DFT results

DFT (r2SCAN) run on rhombohedral InGa₅B₂P₈ (R3m) finished: lattice constant a = 3.741 Å, lattice constant c = 74.17 Å, density = 4.062 g/cm³, mean distance to the nearest neighbour = 2.226 Å, shortest distance from B to its first shell of neighbours = 1.955 Å, longest distance from B to its first shell of neighbours = 1.957 Å
DFT (r2SCAN) run on hexagonal molybdenum phosphide, (11-20)-plane biaxial strain: -2% finished: lattice constant a = 3.201 Å, lattice constant c = 3.117 Å, density = 7.485 g/cm³, mean distance to the nearest neighbour = 2.420 Å, shortest distance from P to its first shell of neighbours = 2.420 Å, longest distance from P to its first shell of neighbours = 2.436 Å [measured: unstrained MoP (WC type, P-6m2): a = 3.23, c = 3.2 Å; unstrained MoP (hexagonal, P-6m2): density 7.34 g/cm³ (298 K)]
hybrid DFT (HSE06) run on rhombohedral barium metasilicate (R-3m), (0001)-plane biaxial strain: +1.5% finished: lattice constant a = 5.618 Å, lattice constant c = 19.88 Å, density = 5.871 g/cm³, mean distance to the nearest neighbour = 2.014 Å, shortest distance from O to its first shell of neighbours = 1.787 Å, longest distance from O to its first shell of neighbours = 1.874 Å [measured: unstrained BaSiO3 (orthorhombic, P212121): density 4.399 g/cm³ (298 K)]
DFT (r2SCAN) run on Rh2Pt3Cu2 (R3m), at 4 GPa finished: lattice constant a = 2.706 Å, lattice constant c = 45.51 Å, density = 15.85 g/cm³, mean distance to the nearest neighbour = 2.610 Å, shortest distance from Rh to its first shell of neighbours = 2.585 Å, longest distance from Rh to its first shell of neighbours = 2.732 Å
hybrid DFT (HSE06) run on cubic IrSbTe (P2₁3), (111)-plane biaxial strain: +2% finished: lattice constant a = 6.460 Å, density = 10.89 g/cm³, mean distance to the nearest neighbour = 2.661 Å, shortest distance from Ir to its first shell of neighbours = 2.644 Å, longest distance from Ir to its first shell of neighbours = 2.716 Å, strain normal to the (111) plane = -1.381 % [measured: unstrained IrSbTe (pyrite type, P213): a = 6.397 Å (298 K, ordered), density 11.2 g/cm³ (298 K, ordered, X-ray density)]
DFT (PBEsol) run on CoPtPdCu (F-43m) finished: lattice constant a = 5.932 Å, density = 13.49 g/cm³, mean distance to the nearest neighbour = 2.569 Å
hybrid DFT (HSE06) run on rhombohedral CuTeBiSe (R3m) (remark: doubtful: two programs disagree under PBEsol) finished: lattice constant a = 4.745 Å, lattice constant c = 19.05 Å, mean distance from the Bi site to its 4 nearest neighbours = 2.807 Å
DFT (r2SCAN) run on orthorhombic Ti₂TaAl₃ (Cmmm) finished: lattice constant a = 3.988 Å, lattice constant b = 11.93 Å, lattice constant c = 4.077 Å, density = 6.123 g/cm³, mean distance to the nearest neighbour = 2.809 Å
r²SCAN+D3(BJ) run on monoclinic C₁₆H₆S₆ (C2/c), at 1.5 gigapascals finished: lattice constant a = 33.10 Å, lattice constant b = 3.705 Å, lattice constant c = 10.76 Å, density = 2.003 g/cm³, mean distance to the nearest neighbour = 1.330 Å, shortest distance from S to its first shell of neighbours = 1.718 Å [measured: C16H6S6 (C2/c): a = 33.689, b = 3.883, c = 11.105 Å (160 K, X-ray diffraction, on the paper's own axes)]
r²SCAN+D3(BJ) run on trigonal VPt₃Se₆Te₂ (P3m1), uniaxial [11-20] strain of +2% finished: lattice constant a = 3.775 Å, lattice constant c = 20.92 Å, density = 8.663 g/cm³, mean distance to the nearest neighbour = 2.558 Å, shortest distance from Te to its first shell of neighbours = 2.645 Å, longest distance from Te to its first shell of neighbours = 2.656 Å
DFT (r2SCAN) run on hexagonal ScCo₂C (P6₂22), at 7.5 gigapascals finished: lattice constant a = 4.657 Å, lattice constant c = 6.957 Å, density = 6.665 g/cm³, mean distance to the nearest neighbour = 2.031 Å, shortest distance from C to its first shell of neighbours = 1.841 Å, longest distance from C to its first shell of neighbours = 1.841 Å
DFT (r2SCAN) run on orthorhombic HfCuGa₂ (Cmcm), at 2 gigapascals finished: lattice constant a = 3.962 Å, lattice constant b = 9.833 Å, lattice constant c = 6.328 Å, density = 10.28 g/cm³, mean distance to the nearest neighbour = 2.571 Å, shortest distance from Ga to its first shell of neighbours = 2.495 Å
DFT (r2SCAN) run on orthorhombic CeNi (Cmcm), uniaxial [010] strain of -0.5% finished: lattice constant a = 3.533 Å, lattice constant b = 10.84 Å, lattice constant c = 4.184 Å, density = 8.242 g/cm³, mean distance to the nearest neighbour = 2.761 Å, shortest distance from Ce to its first shell of neighbours = 2.800 Å [measured: CeNi (Cmcm): a = 3.77, b = 10.46, c = 4.37 Å (295 K, on the paper's own axes)]
hybrid DFT (HSE06) run on orthorhombic CdZnS₂ (Pna2₁) finished: lattice constant a = 6.902 Å, lattice constant b = 8.019 Å, lattice constant c = 6.526 Å, density = 4.449 g/cm³, mean distance to the nearest neighbour = 2.398 Å
DFT (PBEsol) run on NiAuPd3Al (P-6m2) finished: lattice constant a = 4.370 Å, lattice constant c = 5.230 Å, density = 11.56 g/cm³, mean distance to the nearest neighbour = 2.537 Å
DFT (r2SCAN) run on V10MnCuSi4 (I-42m), at 10 GPa finished: lattice constant a = 6.455 Å, lattice constant c = 9.200 Å, density = 6.413 g/cm³, mean distance to the nearest neighbour = 2.331 Å, shortest distance from V to its first shell of neighbours = 2.189 Å, longest distance from V to its first shell of neighbours = 2.851 Å
DFT (r2SCAN) run on PtGe3Ni2Si3 (Amm2), at 4 GPa finished: lattice constant a = 3.767 Å, lattice constant b = 10.49 Å, lattice constant c = 6.561 Å, density = 7.871 g/cm³, mean distance to the nearest neighbour = 2.415 Å, shortest distance from Ni to its first shell of neighbours = 2.379 Å
DFT (PBEsol) run on rhombohedral MoRu₃Ge₄ (R3) finished: lattice constant a = 6.874 Å, lattice constant c = 8.405 Å, density = 9.990 g/cm³, mean distance to the nearest neighbour = 2.451 Å
DFT (r2SCAN) run on triclinic MnZnF₄ (P-1) (remark: not the ground state) finished: lattice constant a = 7.110 Å, lattice constant b = 7.116 Å, lattice constant c = 7.473 Å, density = 4.509 g/cm³, mean distance to the nearest neighbour = 2.023 Å, shortest distance from Zn to another atom = 1.986 Å
r²SCAN+D3(BJ) run on trigonal Sc₃TeS₂ (P-3m1), at 1 gigapascals finished: lattice constant a = 3.740 Å, lattice constant c = 21.72 Å, density = 4.122 g/cm³, mean distance to the nearest neighbour = 2.662 Å, shortest distance from Te to its first shell of neighbours = 2.863 Å, longest distance from Te to its first shell of neighbours = 2.929 Å
r²SCAN+rVV10 run on monoclinic WMo₂Te₆ (C2/m) finished: lattice constant a = 14.66 Å, lattice constant b = 3.514 Å, lattice constant c = 10.72 Å, density = 8.148 g/cm³, mean distance to the nearest neighbour = 2.679 Å, β of the conventional cell = 122.6 °
DFT (PBEsol) run on tetragonal CrZr₂NbN₄ (I-4m2), without spin polarization finished: lattice constant a = 4.422 Å, lattice constant c = 8.709 Å, density = 7.476 g/cm³, mean distance to the nearest neighbour = 2.149 Å
rVV10 run on trigonal Mn₂Ga₂Se₅ (P-3m1) (remark: not the ground state) finished: lattice constant a = 3.915 Å, lattice constant c = 16.11 Å, density = 5.001 g/cm³, mean distance to the nearest neighbour = 2.530 Å
DFT (r2SCAN) run on monoclinic Zr₂V₂B₃ (C2/m), (010)-plane biaxial strain: -1% finished: lattice constant a = 10.76 Å, lattice constant b = 3.390 Å, lattice constant c = 5.387 Å, density = 5.559 g/cm³, mean distance to the nearest neighbour = 2.170 Å, shortest distance from V to its first shell of neighbours = 2.077 Å
hybrid DFT (HSE06) run on orthorhombic Sr₂CaMgCl₈ (Cmmm), (100)-plane biaxial strain: +2% finished: lattice constant a = 9.042 Å, lattice constant b = 9.360 Å, lattice constant c = 8.569 Å, density = 2.396 g/cm³, mean distance to the nearest neighbour = 2.652 Å, shortest distance from Cl to its first shell of neighbours = 2.516 Å
r²SCAN+D3(BJ) run on C18H14O2S2 (P-1), at 2 GPa finished: lattice constant a = 3.610 Å, lattice constant b = 9.599 Å, lattice constant c = 10.21 Å, density = 1.649 g/cm³, mean distance to the nearest neighbour = 1.164 Å, shortest distance from H to its first shell of neighbours = 1.080 Å
DFT (PBEsol) run on ErTi2Ga4 (I4/mmm), +0.5% biaxial strain in the (001) plane finished: lattice constant a = 6.730 Å, density = 7.470 g/cm³, mean distance to the nearest neighbour = 2.689 Å [measured: unstrained ErTi2Ga4 (YbMo2Al4 type, I4/mmm): density 7.32 g/cm³ (X-ray density, powder diffraction); unstrained ErTi2Ga4 (I4/mmm): a = 6.706, c = 5.47 Å (diffraction)]
HSE06+D3 run on monoclinic C₈H₄N₂ (P2₁/c), at 1.5 gigapascals finished: lattice constant a = 3.717 Å, lattice constant b = 6.967 Å, lattice constant c = 11.36 Å, density = 1.473 g/cm³, mean distance to the nearest neighbour = 1.146 Å, shortest distance from H to its first shell of neighbours = 1.079 Å [measured: C8H4N2 (P21/c): a = 3.868, b = 7.08, c = 12.127 Å (single crystal, 293 K, single-crystal diffraction, on the paper's own axes)]
DFT (r2SCAN) run on D0a MoNi₃, (010)-plane biaxial strain: -2.4% finished: lattice constant a = 4.097 Å, lattice constant b = 5.088 Å, lattice constant c = 4.313 Å, density = 10.05 g/cm³, mean distance to the nearest neighbour = 2.474 Å, shortest distance from Ni to its first shell of neighbours = 2.468 Å [measured: MoNi3 (oP8, Pmmn): a = 5.06 Å (on the paper's own axes)]
r²SCAN+D3(BJ) run on monoclinic Sc₂Bi₂Sb₂Te₉ (Cm) finished: lattice constant a = 21.07 Å, lattice constant b = 4.236 Å, lattice constant c = 14.43 Å, density = 6.393 g/cm³, mean distance to the nearest neighbour = 2.942 Å, β of the conventional cell = 129.9 °
r²SCAN+D3(BJ) run on monoclinic TaPtS₂Se₂ (P2/m), at 4 gigapascals finished: lattice constant a = 5.482 Å, lattice constant b = 3.534 Å, lattice constant c = 6.007 Å, density = 8.533 g/cm³, mean distance to the nearest neighbour = 2.455 Å, shortest distance from Se to its first shell of neighbours = 2.554 Å
hybrid DFT (HSE06) run on monoclinic Nb₁₂WO₃₃ finished: lattice constant a = 22.36 Å, lattice constant b = 3.810 Å, lattice constant c = 17.78 Å, density = 4.799 g/cm³, mean distance to the nearest neighbour = 1.844 Å, β of the conventional cell = 123.4 ° [measured: a = 22.3, b = 3.828, c = 17.749 Å (single crystal, single-crystal X-ray diffraction, on the paper's own axes)]